First-principles data

Q: What does DFT-PBE give for cubic CuNi₄GaSe₈ in #216 (+1.5% (110) biaxial strain)?
A: The density of states within about 0.4 eV of the Fermi level is 0.592 states/eV per atom.

Task: estimate the DFT-PBEsol result for monoclinic TiPtNi₂Si₄ in #6.
Answer: mean distance from the Ti site to its 16 nearest neighbours 3.016 Å

Q: What does DFT-r2SCAN give for rhombohedral YSc₅In₂N₈ in #160 ([112̄0] axis strained uniaxially by +4.5%)?
A: The volume is 12.4 Å³/atom.

Q: What does DFT-PBE give for hexagonal CoCu in #194?
A: The magnetic moment is 0.78 μB/atom.

Task: estimate the DFT-PBEsol result for wurtzite InN in #186 (-1.5% (101̄0) biaxial strain).
Answer: theoretical band gap 0.00 eV
In experiments on unstrained InN (P63mc), the band gap is 0.7 eV (approximate).

Q: What does DFT-r2SCAN give for monoclinic CdZn₂O₃ in #8?
A: The shortest distance from Cd to its first shell of neighbours is 2.169 Å and the longest distance from Cd to its first shell of neighbours is 2.208 Å.

Task: estimate the revPBE result for hexagonal SiO₂ in #182 (+2.4% (0001) biaxial strain, out-of-plane dimension fixed) (remark: doubtful).
Answer: hole mass (harmonic mean over directions) 1.618 m_e

Q: What does DFT-r2SCAN give for monoclinic SnGa₄Se₇ in #7 ([001] axis strained uniaxially by +1%)?
A: The volume is 27.3 Å³/atom.
As measured, unstrained SnGa4Se7 (Pc) has a volume of 26.25 Å³/atom (293 K, diffraction).

Task: estimate the DFT-r2SCAN result for B2 RuAl in Pm-3m (+1.2% biaxial strain in the (001) plane).
Answer: density 7.913 g/cm³, mean distance to the nearest neighbour 2.594 Å, shortest distance from Ru to its first shell of neighbours 2.594 Å, longest distance from Ru to its first shell of neighbours 2.594 Å and strain normal to the (001) plane -1.049 %
When unstrained RuAl (B2, Pm-3m) is measured, the density is 7.95 g/cm³.

Task: estimate the GFN1-xTB (tight binding) result for 2H-GaAs ([112̄0] axis strained uniaxially by +1.2%).
Answer: volume 24.2 Å³/atom
Measurements on unstrained GaAs (F-43m) find a volume of 22.59 Å³/atom (diffraction).

Q: What does DFT (LDA) give for Ge2InSbTe5 in R3m (remark: doubtful)?
A: The density of states within about 0.2 eV of the Fermi level is 0.235 states/eV per atom.

Q: What does GFN1-xTB (tight binding) give for R8 Si in R-3?
A: The transverse speed of sound in a polycrystal is 4.227 km/s and the elastic Debye temperature is 516.0 K.
Measurements on Si (Fd-3m) find a transverse speed of sound of 5.41 km/s. Measurements on Si (phase not stated) find a Debye temperature of 645 K (listed as high-temperature value).

Q: What does WC give for NaCl-type HfC (-0.5% (110) biaxial strain)?
A: The density of states within about 0.2 eV of the Fermi level is 0.145 states/eV per atom.

Q: What does HSEsol give for TlPbI3 in Cmcm?
A: The theoretical band gap is 2.81 eV.
Experimentally, it has a band gap of 2.3 eV (indirect).

Task: estimate the DFT-PBE result for ScBN2 in Cm.
Answer: volume 10.4 Å³/atom

Q: What does DFT-PBEsol give for a 2D slab of As₃In₂GaSe₆Te₃ (at the lattice parameters of Sb₃In₂GaSe₆Te₃) (remark: doubtful)?
A: The electron affinity is 4.39 eV.

Task: estimate the SevenNet-l3i5 (machine-learned potential) result for trigonal ordered InSb₀.₂₅As₀.₇₅ in #156 (-0.8% (0001) biaxial strain).
Answer: volume 31.0 Å³/atom

Task: estimate the DFT-PBEsol result for magnetite (Fe3O4) in Fd-3m.
Answer: magnetic moment 0.57 μB/atom
Experiment gives it a saturation moment per atom of 0.571 μB (cubic).

Task: estimate the DFT-PBE result for tetragonal Sr₂HfRuO₆ in #123 (-3% (110) biaxial strain).
Answer: theoretical band gap 0.00 eV

Q: What does DFT-PBE give for trigonal AuSbAsBr in #156 (under 2 GPa pressure)?
A: The density of states within about 0.4 eV of the Fermi level is 0.445 states/eV per atom.

Q: What does DFT-PBEsol give for 2H-AgCoO2 in P63/mmc (+0.75% biaxial strain in the (0001) plane)?
A: The volume is 10.8 Å³/atom.

Task: estimate the SevenNet-0 (machine-learned potential) result for orthorhombic Mn₅FeSi₂ in #38 (remark: doubtful: it relaxed to a cell whose proportions differ from the given one's by over 8%).
Answer: lowest optical phonon at the zone centre (negative if imaginary) 84.14 cm⁻¹

Q: What does DFT-r2SCAN give for rhombohedral Sc₂LaAlO₆ in #146 (remark: doubtful)?
A: The hole mass (harmonic mean over directions) is 2.051 m_e.

Q: What does DFT-PBE give for a 2D slab of Hf₂SnTiS₈?
A: The ionization potential is 6.27 eV.